Sb2Se3 (Pnma), sheet, 2 layers
functional: HSE06@PBE
IP: 5.24 eV
experiment: Sb2Se3 (orthorhombic, Pbnm setting, Pnma): ionisation energy 5.13 eV ((100) face, XPS valence band edge and secondary electron cut-off)

In₄AlGaSe₆, 2D sheet
functional: GGA-PBE
remark: doubtful
IP: 5.96 eV

NbHfV₂O₈ (C222)
functional: GGA-PBEsol
crystal density: 5.732 g/cm^3
average nearest-neighbor distance ⟨dNN⟩: 1.953 Å
lattice constant a: 5.441 Å
b: 9.814 Å
lattice parameter c: 5.439 Å
Hf–neighbour distance averaged over the 6 closest atoms: 2.049 Å

(101) CsMn₂P₂ surface (I4/mmm), film thickness 11.1 Å
functional: SevenNet-0 (machine-learned potential)
γ_surf: 0.81 J m⁻²

Cu₂GaScO₄ (P3̄m1), point defect Si_Ga, sublattice concentration 1/4
functional: PET-OMAD-S (machine-learned potential)
substitution energy: -0.66 eV

ordered Ga₀.₅Al₀.₅N (Pmc2₁)
functional: GGA-PBEsol
cell volume per atom: 10.9 Å³/atom

CoNi2Si6 (P-3m1), (11-20) surface, 7.6 Å film
functional: LDA
remark: doubtful: it includes the strain energy of another functional's geometry
γ_surf: 1.80 J m⁻²

SnSi₅C₆ (Cm), point defect B_C (site 5 of 6), with 8.33% boron
functional: GGA-PBEsol
lattice constant a: 11.87 Å
b: 3.156 Å
lattice parameter c: 7.574 Å
mean dopant–neighbour distance over the 4 closest atoms: 2.008 Å
ΔV_atom/V_atom: 1.542 %

zinc-blende AlAs (F-43m)
functional: GFN1-xTB (tight binding)
bulk modulus K: 68 GPa
experiment: bulk modulus 74 GPa (X-ray diffraction in a diamond anvil cell)

GeSb₂Se₂Te₂, point defect P_Te (3-fold site) in a sheet, sublattice concentration 1/8
functional: GGA-PBE
remark: doubtful
work function Φ: 5.02 eV

zinc-blende AlP (F-43m), (110) surface, 11.6 Å film
functional: HSE
EA: 4.33 eV

NbMoSe₄ (Pmma), 2D sheet, 1L
functional: PBE+D3(BJ)
heat of formation: -0.63 eV atom⁻¹

TaV₂Nb₃N₆ (P6̄2m)
functional: GGA-PBE
density of states N(E) averaged over approximately EF ± 0.4 eV: 0.151 states/eV per atom

Al4As2PSb (Pm), neutral Al-on-As antisite (site 1 of 2), 32-atom cell, from the pure elements
functional: LDA
remark: doubtful: it includes the strain energy of another functional's geometry
E_f: 3.28 eV

ordered MoSe₁.₂₅Te₀.₇₅ (P3m1), point defect Bi_Te (site 2 of 3), sublattice concentration 1/9
functional: PBE+D3(BJ)
lattice constant a: 3.346 Å
lattice parameter c: 26.36 Å
mean dopant–neighbour distance over the 3 closest atoms: 2.888 Å
ΔV_atom/V_atom: -0.006 %

TiAl₃O₆ (R3), neutral point defect V_Al (site 1 of 3), 40-atom host supercell, chemical potentials taken from the elemental phases
functional: r²SCAN+D3(BJ)
remark: doubtful: it includes the strain energy of another functional's geometry
E_f: 1.46 eV

NiAl2In (P2/m)
functional: PET-OMat-S (machine-learned potential)
G_VRH: 35.52 GPa
Young's modulus (Voigt–Reuss–Hill average): 93.75 GPa
frequency of the highest optical mode at Γ in the computed cell: 291.9 1/cm
E_mix (ref. NiAl₃ and NiIn₃, both R3̄m): 146.0 meV per atom

(0001) Pt₂Ni surface (P3̄m1), film thickness 6.5 Å
functional: WC
magnetic moment per atom: 0.54 Bohr magnetons per atom

(100) LaRhSi₃ surface (I4mm), film thickness 4.2 Å
functional: GGA-PBEsol
work function Φ: 4.15 eV

Sc₂YAlSi₄O₁₄ (C2)
functional: GGA-PBEsol
remark: doubtful
hole conductivity effective mass (directional harmonic mean): 2.801 mₑ

La₄Ag₈Mg₃In (Pm3̄m)
functional: PET-MAD-S 1.6 (machine-learned potential)
cell volume per atom: 23.5 Å³/atom

ordered PtSe₁.₅S₀.₅, 2D sheet
functional: GGA-PBE
heat of formation: -0.40 eV atom⁻¹

alpha-quartz silicon dioxide (P3₁21), neutral point defect Liᵢ, 27-site supercell, μ_O at the O-rich limit
functional: MACE-MPA-0 (machine-learned potential)
E_f: -0.75 eV

beta-Ga2O3 (C2/m), (001) surface, 22.6 Å film
functional: LDA
EA: 6.11 eV
experiment: Ga2O3 (C2/m): electron affinity 4 eV

diamond cubic Si (Fd-3m), (111) surface, 18.9 Å film, hydrogen-capped
functional: HSEsol
IP: 5.11 eV

K₆Si₂O₇ (P2₁/c), point defect N_O (site 3 of 4), sublattice concentration 1/14
functional: r²SCAN+D3(BJ)
cell spin magnetic moment: 1 μB
maximum spin magnetic moment on a single atom: 0.522 μB

GaAl₂N₃ (P3m1), point defect P_N (site 5 of 6), sublattice concentration 1/24
functional: SevenNet-l3i5 (machine-learned potential)
substitution energy: 3.32 eV

BiSbTe3 (C2/m), sheet, 2 layers
functional: PBE+D3(BJ)
energy of cleavage: 0.46 J m⁻²

ordered AlP₀.₂₅As₀.₇₅ (Amm2), neutral point defect V_Al (next to 2 As and 2 P), 32-atom host supercell, chemical potentials taken from the elemental phases
functional: LDA
remark: doubtful: it includes the strain energy of another functional's geometry
E_f: 4.83 eV

(100) rutile-type zirconium dioxide surface, film thickness 9.8 Å
functional: SCAN
EA: 3.56 eV
experiment: ZrO2 (phase not stated): electron affinity 2.5 eV

NaAgSc₂Te₄ (P4/mmm), point defect Br_Te (next to 2 Ag and 4 Sc), sublattice concentration 1/16
functional: LDA
density of states N(E) averaged over approximately EF ± 0.4 eV: 0.315 states/eV per atom

LaIrSi₃ (I4mm), point defect Pt_Ir, sublattice concentration 1/5
functional: GGA-PBEsol
substitution energy: -0.04 eV